[DFT-PBE] zirconium germanate (space group Pmn21, no. 31), ε_biax = +3% in the (100) plane: electron effective mass m* = 0.35 mₑ
[SevenNet-0 (machine-learned potential)] Sn2CGe (space group P3m1) (remark: doubtful: it relaxed to a cell whose proportions differ from the given one's by over 8%): cell volume per atom = 21.5 Å³ per atom
[r2SCAN+rVV10] Sn4Cu3Au (space group C2, no. 5), ε_biax = +1% in the (001) plane: density of electronic states g(E) within roughly 0.4 eV on either side of the Fermi level = 0.313 states/eV per atom
[DFT-PBEsol] TaSiAs (space group P4/nmm, no. 129): lattice constant a = 3.482 angstrom, unit cell dimension c = 7.858 angstrom, density = 9.901 g cm⁻³, average distance from each atom to its closest neighbor = 2.598 angstrom, minimum first-shell coordination distance d_min of Ta = 2.653 angstrom, longest Ta bond length in the first coordination shell = 2.795 angstrom [measured: a = 3.499, c = 7.857 Å (diffraction)]
[DFT-PBEsol] Na3AgH4O4 (space group Cm), -0.75% uniaxial strain along [010]: electron effective mass m* = 0.41 mₑ
[HSE06@PBE] bismuth(III) selenide, atomically thin sheet: computed direct band gap = 1.746 eV
[DFT-r2SCAN] NbWMoSi6 (space group Fmm2), -1.2% biaxial strain in the (001) plane: lattice constant a = 4.514 angstrom, b = 7.831 angstrom, unit cell dimension c = 13.75 angstrom, density = 7.395 g cm⁻³, average distance from each atom to its closest neighbor = 2.603 angstrom, minimum first-shell coordination distance d_min of Nb = 2.605 angstrom
[PET-OMat-S (machine-learned potential)] Ni4SiTi3 (space group Pm, no. 6): ΔH_f = -0.47 eV per atom